Task: estimate the MN12-SX result for lithium azide (space group C2/m).
Answer: calculated band gap 5.11 eV

Q: What does DFT (r2SCAN) give for CuAuSb$_{4}$ (space group Fdd2)?
A: The volume is 24.8 Å³ per atom.

Task: estimate the DFT (r2SCAN) result for CsLiSnBr$_{6}$ (space group P312).
Answer: electron effective mass 0.98 electron masses

Task: estimate the r2SCAN+SOC result for ZrHf$_{2}$Ru$_{3}$ (space group P4/mmm).
Answer: density of states within about 0.2 eV of the Fermi level 0.202 states/eV per atom

Q: What does HSE06+D3 give for LiScBr$_{4}$ (space group P2/m) (remark: without LO-TO splitting)?
A: The highest zone-center phonon is 323 cm⁻¹.

Q: What does LAK give for Al$_{4}$BP$_{5}$ (space group R3m) (cell parameters taken from Al$_{4}$BAs$_{5}$)?
A: The calculated band gap is 1.37 eV.

Q: What does hybrid DFT (HSE06) give for NiCuIn$_{4}$ (space group P4/mmm) (at 6 GPa)?
A: The density of states within about 0.2 eV of the Fermi level is 0.277 states/eV per atom.

Task: estimate the DFT-PBEsol result for Pb$_{4}$CdSTe$_{4}$ (space group R3m).
Answer: calculated band gap 0.44 eV

Task: estimate the GFN1-xTB (tight binding) result for Mo3SSe4Te (space group Cm) (-3.6% biaxial strain in the (100) plane, other dimensions held) (remark: doubtful: it relaxed to a cell whose proportions differ from the given one's by over 8%).
Answer: calculated band gap 0.67 eV

Task: estimate the DFT (LDA) result for barium aluminum tantalate (space group Fm-3m).
Answer: volume 12.2 Å³ per atom

Task: estimate the hybrid DFT (HSE06) result for BaSbO$_{3}$ (space group R3) (cell parameters taken from BaBiO$_{3}$).
Answer: calculated smallest direct gap 3.462 eV
Experiment gives unstrained BaSbO3 (breathing-distorted cubic perovskite, Fm-3m) a smallest direct gap of 2.54 eV (powder, 300 K, diffuse reflectance spectroscopy).

Q: What does SevenNet-0 (machine-learned potential) give for Mo$_{3}$C (space group Immm)?
A: The formation energy is -0.17 eV per atom.